Computed values

According to hybrid DFT (HSE06), rhombohedral GaSc3O6 (space group R3, No. 146) has a calculated bandgap of 6.1 eV.
At the DFT-PBE level, cryolite-type Na3InF6 shows a calculated bandgap of 4.9 eV.
At the PBE0@PBE level, monoclinic ZnGa6SiN8 (space group Pm, No. 6) (P = 6 GPa) shows a calculated bandgap of 4.1 eV.
According to PBE+D3(BJ), β-BiI (space group C2/m, No. 12) ((001) plane strained biaxially by +4.5%, remaining dimensions unchanged) has a calculated bandgap of 0.5 eV. As measured, unstrained BiI (C2/m) has a band gap of 0.09 eV (ARPES).
At the DFT-PBE level, calcite-type ScBO3 (space group R-3c) (-1% biaxial strain in the (11-20) plane) shows a calculated bandgap of 4.1 eV.
At the GW (G0W0@PBE) level, WSeTe (space group P63mc) (+2% uniaxial strain along [11-20], other dimensions held) shows a calculated bandgap of 1.0 eV.
At the revPBE level, tetragonal Hf2Au (space group I4/mmm, No. 139) (+1.5% equibiaxial strain in (001)) shows a calculated bandgap of 0.0 eV.
According to DFT (LDA), HfSn3S8 (space group P-4m2) (at 3 GPa) has a calculated bandgap of 0.0 eV.
According to hybrid DFT (HSE06), a sheet of GeBiSbTe4 (-2% uniaxial strain in its plane, at right angles to a shortest lattice vector) has a calculated bandgap of 0.6 eV.
According to vdW-DF, tetragonal Cu2InGaSe4 (space group I-4, No. 82) (+1.5% [001] uniaxial strain) has a calculated bandgap of 0.0 eV.
According to HSE06@PBE, SiO2 (space group I-4) (-0.75% biaxial strain in the (110) plane) has a calculated bandgap of 7.5 eV. Experiment gives unstrained SiO2 (quartz, P3121) a band gap of 9.0 eV (approximate).
At the GLLB-SC level, trigonal KAlSiO4 (space group P31c, No. 159) shows a calculated bandgap of 8.6 eV.
According to HSE06@PBE, hexagonal HCdSCl (space group P6_3mc, No. 186) has a calculated bandgap of 3.5 eV.
According to r2SCAN+D3(BJ)-ATM, Zr4HfO10 (space group Immm) has a calculated bandgap of 3.9 eV.
At the rev-vdW-DF2 level, TiMoSe2Te2 (space group P-6m2) (on the lattice of WMoSe2Te2) shows a calculated bandgap of 0.0 eV.
According to DFT-PBE, rhombohedral VNi2AlO6 (space group R3, No. 146) has a calculated bandgap of 0.4 eV.
According to DFT (LDA), rock-salt HfN (space group Fm-3m) (at 1.5 GPa) has a calculated bandgap of 0.0 eV. Experimentally, HfN (Fm-3m) at ambient pressure has a band gap of 0 eV (a metal, no gap).
According to HSE06@PBE, a sheet of Pb2SSe (+0.5% biaxial strain in its plane) has a calculated bandgap of 1.8 eV.
At the SCAN level, orthorhombic ScTaO4 (space group Cmc2_1, No. 36) shows a calculated bandgap of 4.0 eV.
According to PBE0@PBE, monoclinic PbGa2O4 (space group Cc, No. 9) (-0.75% equibiaxial strain in (001)) has a calculated bandgap of 5.5 eV.
At the AM05 level, AgCu3Se2 (space group R-3m) shows a calculated bandgap of 0.0 eV.
According to hybrid DFT (HSE06), trigonal ordered Ga0.5Al0.5N (space group P3m1, No. 156) has a calculated bandgap of 4.0 eV.
At the r2SCAN+rVV10 level, rhombohedral In2GaAlS6 (space group R3, No. 146) shows a calculated bandgap of 1.6 eV.
At the hybrid DFT (HSE06) level, příbramite (CuSbSe2) (+1.5% equibiaxial strain in (001)) shows a calculated bandgap of 1.2 eV. Experiment gives CuSbSe2 (orthorhombic, Pnma) an optical gap of 1.05 eV (single crystal, solvothermally grown).
According to PBE0, rocksalt MgTe has a calculated bandgap of 1.7 eV. In the lab, MgTe (phase not stated) shows a band gap of 3.49 eV.
At the PBE0@PBE level, orthorhombic SbSeI (space group Pnma, No. 62) shows a calculated bandgap of 2.6 eV. Measurements on it find a band gap of 1.71 eV.
At the GW (G0W0@PBE) level, WMo3S8 (space group Pmm2) shows a calculated bandgap of 1.2 eV.
According to r2SCANh, tetragonal KLaHf2O6 (space group I-42m, No. 121) has a calculated bandgap of 5.4 eV.
At the DFT-PBE level, tetragonal Ba3SnTi2O9 (space group P4/mmm, No. 123) (-0.5% equibiaxial strain in (100)) shows a calculated bandgap of 1.8 eV.
According to hybrid DFT (HSE06), orthorhombic Cd2HfO4 (space group Pbam, No. 55) has a calculated bandgap of 2.8 eV.
At the TPSS level, rocksalt ScN (space group Fm-3m, No. 225) (at the lattice parameters of HfN) shows a calculated bandgap of 0.0 eV. In experiments on unstrained ScN (Fm-3m), the band gap is 0.9 eV.
According to DFT-PBEsol, rhombohedral Zr4MoC5 (space group R-3m, No. 166) has a calculated bandgap of 0.0 eV.